Computed values

crystal & symmetry & system & functional & remark & result & expt. \\
\hline
W$_3$Mn$_3$Pt$_2$ & P$\bar{6}$m2, hexagonal & -3% biaxial strain in the (11-20) plane & PBEsol & - & near-Fermi-level density of states (DOS, window half-width ≈ 0.2 eV) 0.862 states/eV per atom; strain-induced change in total energy 36.69 meV per atom; mean in-plane stress (negative in compression) -14.07 GPa & - \\
Li8HfO6 & R-3 & -1.5% biaxial strain in the (0001) plane & PBEsol & - & a-axis lattice constant 5.352 angstrom; cell parameter along the c axis 15.46 angstrom; mass per unit volume 4.286 g/cm³; mean nearest-neighbor separation 1.904 angstrom; shortest bond length from Li to its first coordination sphere 1.852 angstrom; longest Li bond length in the first coordination shell 2.600 angstrom & - \\
Hg2STe & P-4m2 & -0.5% biaxial strain in the (001) plane & PBEsol & - & volume 30 Å^3/atom & - \\
Ta$_2$NbN$_3$ & Imm2, orthorhombic & Imm2 order with 42% unlike pairs & PBE & - & volume 11 Å^3/atom & - \\
Na$_2$GeO$_3$ & Cmc2$_1$, orthorhombic & - & PBE & - & volume 15 Å^3/atom & volume 13.83 Å³/atom (diffraction) \\
InGaBSb$_3$ & Cm, monoclinic & - & MACE-MPA-0 (machine-learned potential) & - & Hill shear modulus 20.67 GPa; Young's modulus (Voigt–Reuss–Hill average) 55.01 GPa & - \\
HfZrS2Se2 & - & sheet, -1% biaxial strain in its plane & LDA (VWN) & - & calculated bandgap energy 0.4 eV & - \\
CsLiCuF$_4$ & P4/mmm, tetragonal & - & PBE & - & near-Fermi-level density of states (DOS, window half-width ≈ 0.2 eV) 0.133 states/eV per atom; spin polarization ratio near the Fermi energy -97.47 %; largest atomic spin magnetic moment 0.717 μB & - \\
cubic Laves phase HfNi$_2$ & - & - & r2SCAN+rVV10 & - & near-Fermi-level density of states (DOS, window half-width ≈ 0.2 eV) 0.553 states/eV per atom & - \\
CaCl2 & Fm-3m & +3% biaxial strain in the (001) plane, other dimensions held & HSE06+D3(BJ) & - & calculated bandgap energy 6.2 eV & unstrained CaCl2 (Pnnm): band gap 10.5 eV (single crystal, XPS and quantum yield) \\
SnGeO$_4$ & I$\bar{4}$m2, tetragonal & +1.2% uniaxial strain along [001] & PBE+D3(BJ) & - & frequency of the lowest Γ-point optical mode (negative values denote imaginary frequencies) 135.1 cm⁻¹ & - \\
LaBiAl$_2$O$_6$ & P4$_2$/mcm, tetragonal & - & HSE06 & - & calculated bandgap energy 4.0 eV & - \\
RbZnCO3F & P-6m2 & on the lattice of KZnCO3F & r2SCAN & - & calculated minimum direct band gap 2.035 eV & - \\
LaYAl2O6 & Pm & - & SCAN & doubtful & hole conductivity effective mass (directional harmonic mean) 1.823 mₑ & - \\
TaNb & P4/nmm & P4/nmm order with 50% unlike pairs & PET-OMat-S (machine-learned potential) & - & relative energy taking the P4/nmm atomic ordering with 25% unlike-species pairs as zero -0.176 meV per atom & - \\
L10 NiPt & - & - & WC & - & near-Fermi-level density of states (DOS, window half-width ≈ 0.2 eV) 1.507 states/eV per atom; Fermi velocity averaged over the Fermi surface 3.261 10⁵ m/s; spin polarization ratio near the Fermi energy -39.82 %; largest atomic spin magnetic moment 0.657 μB & Ni0.5Pt0.5 (alloy, Fm-3m): ordered moment 0.28 μB (for Ni, magnetic diffuse neutron scattering) \\
Sr$_2$HfSnO$_6$ & P4/mmm, tetragonal & - & PBEsol & - & ΔE$_f$ -2.9 eV per atom & - \\
In$_3$Ga$_2$Al$_2$As$_7$ & R3m, rhombohedral & -0.5% biaxial strain in the (0001) plane & PBEsol & - & volume 25 Å^3/atom & - \\
Cr$_2$PSb & P$\bar{6}$m2, hexagonal & - & LDA & not the ground state; doubtful: it includes the strain energy of another functional's geometry & ΔE$_f$ 0.0 eV per atom & - \\
zinc-blende ZnSe & F$\bar{4}$3m, cubic & -4.5% biaxial strain in the (001) plane & PET-MAD-S 1.6 (machine-learned potential) & - & volume 22 Å^3/atom & unstrained ZnSe (F-43m): volume 22.55 Å³/atom (diffraction) \\
LaAgHf2O6 & P4/mmm & - & PBE & - & electron effective mass 0.43 mₑ & - \\
Co2Ni2PbGe & P3m1 & at 10 GPa & PBEsol & - & a-axis lattice constant 3.980 angstrom; cell parameter along the c axis 5.349 angstrom; mass per unit volume 11.65 g/cm³; mean nearest-neighbor separation 2.355 angstrom; shortest bond length from Ge to its first coordination sphere 2.250 angstrom; longest Ge bond length in the first coordination shell 2.422 angstrom & - \\
MoAlB MAB phase & - & at 15 GPa & r2SCAN & - & near-Fermi-level density of states (DOS, window half-width ≈ 0.2 eV) 0.203 states/eV per atom & - \\
In$_3$PAs$_2$ & Imm2, orthorhombic & - & r2SCAN & - & volume 28 Å^3/atom & - \\
TiAl$_2$ & Cmmm, orthorhombic & - & PBE & - & a-axis lattice constant 3.934 angstrom; unit-cell parameter b 12.15 angstrom; cell parameter along the c axis 4.006 angstrom; mass per unit volume 3.531 g/cm³; mean nearest-neighbor separation 2.732 angstrom; shortest bond length from Ti to its first coordination sphere 2.732 angstrom & a = 3.959, b = 12.094 Å (diffraction, on the paper's own axes); TiAl2 (I41/amd): density 3.512 g/cm³ (X-ray density) \\
cubic MoO$_3$ & - & on the lattice of ReO3 & PBE & - & frequency of the lowest Γ-point optical mode (negative values denote imaginary frequencies) -372.6 cm⁻¹ & - \\
h-ScN & P63/mmc & - & PBE & without LO-TO splitting & highest-frequency Γ mode without LO–TO splitting 497 cm⁻¹ & ScN (Fm-3m): highest zone-centre phonon 340.7 cm⁻¹ (film, spectroscopic ellipsometry) \\
EuZnTe2 & R-3m & - & MACE-MPA-0 (machine-learned potential) & - & frequency of the lowest Γ-point optical mode (negative values denote imaginary frequencies) -33.79 cm⁻¹ & - \\
Li$_4$YTaO$_6$ & C2, monoclinic & +1.6% uniaxial strain along [100] & SevenNet-0 (machine-learned potential) & - & strain-induced change in total energy 0.617 meV per atom; uniaxial stress σ (positive in tension) 1.150 GPa & - \\
Ti6VSiC4 & P-6m2 & +3% biaxial strain in the (10-10) plane & WC & doubtful: the run may have ended in a false, metastable or unconverged electronic or spin state & magnetization M 0.0 Bohr magnetons per atom & - \\
GaAl$_3$Se$_6$ & Cm, monoclinic & - & PBEsol & - & volume 22 Å^3/atom & - \\
Si$_5$GeN$_8$ & Cc, monoclinic & - & r2SCAN & - & hole conductivity effective mass (directional harmonic mean) 1.422 mₑ & - \\